Computed values

When MgZnO2 [R-3m] (-1.5% biaxial strain in the (0001) plane) is calculated with LDA, the calculated band gap is 2.70 eV. Measurements on Mg0.5Zn0.5O (alloy) find a band gap of 4.5 eV (film, metastable solid solution).
We ran WC on GaIn3As4 [#160] (on the lattice of In3GaP4) (remark: doubtful: the gap is so narrow that the bands may be crossed or inverted) and found that its calculated band gap is 0.12 eV. Experimentally, unstrained In0.75Ga0.25As (alloy, F-43m) has a band gap of 0.57 eV (12 K, band-to-band photoluminescence peak).
We ran BLYP on L12 Ga3Lu and found that its calculated band gap is 0.00 eV. When it is measured, the band gap is 0 eV (a metal, no gap).
We ran HSE on ferroelectric orthorhombic HfO2 (+1% biaxial strain in the (001) plane) and found that its calculated band gap is 6.05 eV. As measured, unstrained HfO2 (amorphous) has a band gap of 5.7 eV (electron energy loss spectroscopy).
When Al4TeSeS2 [Pm] is calculated with HSE06@PBE, the calculated band gap is 2.30 eV.
We ran PBE+D2 on GeSb2S2Te2 [#160] (at 6 GPa) and found that its calculated band gap is 0.00 eV.
When a freestanding sheet of MoNbS4 (+3% uniaxial strain in its plane, at right angles to a shortest lattice vector) is calculated with GFN1-xTB (tight binding), the calculated band gap is 0.00 eV.
When Ti2HfBa3O9 [#25] (+1.6% uniaxial strain along [010]) is calculated with B3LYP, the calculated band gap is 3.87 eV.